Simulation summary

ScAl2N3 (Amm2)
functional: r2SCAN
hole effective mass (harmonic mean over directions): 0.436 m₀

Al3In4AgBa2 (P-4m2)
functional: PBEsol
remark: doubtful
density of states within about 0.2 eV of the Fermi energy: 0.351 states/eV per atom

Pt2GeSi2 (P6_3/mmc), using the Pt2SnSi2 cell parameters
functional: HSE06
density of states within about 0.2 eV of the Fermi energy: 0.284 states/eV per atom

C7H9N (Fdd2)
functional: vdW-DF3-opt2
volume: 8.8 A^3/atom
experimental value: volume 9.48 Å³/atom (120 K, diffraction)

PtUP2 (P4/nmm)
functional: PBEsol
volume: 16.4 A^3/atom

cubic thallium cadmium fluoride
functional: DD-PBE0
computed E_g^dir: 6.816 eV
median optical transition energy: 10.69 eV

brookite (titanium dioxide), [010]–[001] shear strain: +2.25%
functional: B3LYP
computed E_g^dir: 4.155 eV
experimental value: unstrained TiO2 (brookite, Pbca): band gap 3.3 eV (approximate value)

Co4NbHf5 (P4/mmm)
functional: HSE06
formation energy: -0.42 eV/atom

Lu4Ge3 (I-43d), under 1.5 GPa
functional: r2SCAN
volume: 22.3 A^3/atom

CuAu-ordered In0.5Ga0.5P, +2.4% (001) biaxial strain, out-of-plane dimension fixed
functional: LDA
computed energy gap: 0.51 eV
experimental value: unstrained In0.5Ga0.5P (phase not stated): band gap 1.8 eV

2H delafossite silver aluminate, -1.2% biaxial strain parallel to (11-20)
functional: r2SCAN
median optical transition energy: 5.491 eV
energy difference ΔE with respect to the unstrained lattice: 4.758 meV atom⁻¹
average in-plane normal stress (+ tensile, − compressive): -5.616 GPa

ordered Hf0.5Zr0.5Ga (C2), -4.5% (100) biaxial strain, out-of-plane dimension fixed
functional: r2SCAN
average nearest-neighbour interatomic distance: 2.556 Å
minimum first-shell coordination distance d_min of Hf: 2.696 Å
longest Hf bond length in the first coordination shell: 2.948 Å

Y2Si2O7 (Fd-3m), -0.5% uniaxial strain along [110]
functional: r2SCAN
energy difference ΔE with respect to the unstrained lattice: 0.334 meV atom⁻¹
uniaxial stress σ (positive in tension): -1.812 GPa

PdBa2Se (R-3m)
functional: MACE-MPA-0 (machine-learned potential)
softest optical mode frequency at q = 0 (negative if unstable): 62.30 cm⁻¹

BiPd4InSb2 (Cc)
functional: PBEsol+DMFT
max. long-lived d moment (PM state): 0.022 μ_B
largest instantaneous d-shell magnetic moment: 0.717 μ_B
mass enhancement m*/m: 1.014

CdPd2 (C2/m)
functional: r2SCAN
density of states within about 0.2 eV of the Fermi energy: 0.350 states/eV per atom
VRH shear modulus G: 42.05 GPa
isotropic Young's modulus in the Voigt–Reuss–Hill (VRH) scheme: 114.8 GPa
isotropic Poisson ratio (VRH): 0.365
longitudinal sound velocity v_l (polycrystalline): 4.222 km/s
transverse wave speed c_T in a polycrystalline solid: 1.948 km/s